DFT results

When Hf3SnN in Cmcm, #63 is calculated with LDA, the magnetic moment per atom is 0.00 μB/atom.

We ran r2SCAN+rVV10 on Ag16Sn7WSe16S8 in Pm and found that its V/N is 25.8 Å³/atom.

We ran r2SCAN+rVV10 on 1T-nickel ditelluride in P-3m1, #164 and found that its E_exf is 36.0 meV Å⁻² and its E_exf (no vdW term) is 16.34 meV Å⁻².

We ran r2SCAN on scheelite-type sodium neodymium tungstate in I-4, #82 and found that its enthalpy of formation is -2.74 eV atom⁻¹.

When CdBeSe2 in Pna21, #33 is calculated with HSE06, the calculated band gap is 2.82 eV.

When Mg7Si8O22(O2) in C2/m, #12 is calculated with r2SCAN, the K0 is 93 GPa.

When a Zr9VO20(02-1) slab in P1, #1 is calculated with r2SCAN+U, the surface energy per unit area is 1.18 J m-2.

We ran r2SCAN, averaged at 300 K, over all directions on MgMoN2 in P63/mmc and found that its average effective mass of holes is 0.44 mₑ.

We ran r2SCANh on In2SnTe in I-42d, #122 and found that its V/N is 36.2 Å³/atom.

When Cu2CdSiSe3S in Pmn21, #31 is calculated with r2SCAN, the V/N is 21.5 Å³/atom.

When a Ta16W11Os5(100) slab in Im-3m, #229 is calculated with r2SCAN, the surface energy per unit area is 3.93 J m-2.

When a Zr4SiAs(101) slab in P4/mcc, #124 is calculated with r2SCAN, the surface energy per unit area is 1.92 J m-2.

We ran r2SCAN+rVV10 on orthorhombic zinc monoantimonide in Pbca, #61 and found that its V/N is 24.0 Å³/atom. Experimentally, it has a volume of 24.41 Å³/atom (diffraction).

When zincblende Ge0.5Si0.5 in F-43m, #216 is calculated with r2SCANh, the magnetic moment per atom is 0.00 μB/atom.

We ran r2SCAN+rVV10 on Y5Cu2Te2 in Cmce and found that its V/N is 25.8 Å³/atom.

We ran r2SCAN on Hf5NiSn3 in P63/mcm, #193 and found that its V/N is 20.3 Å³/atom.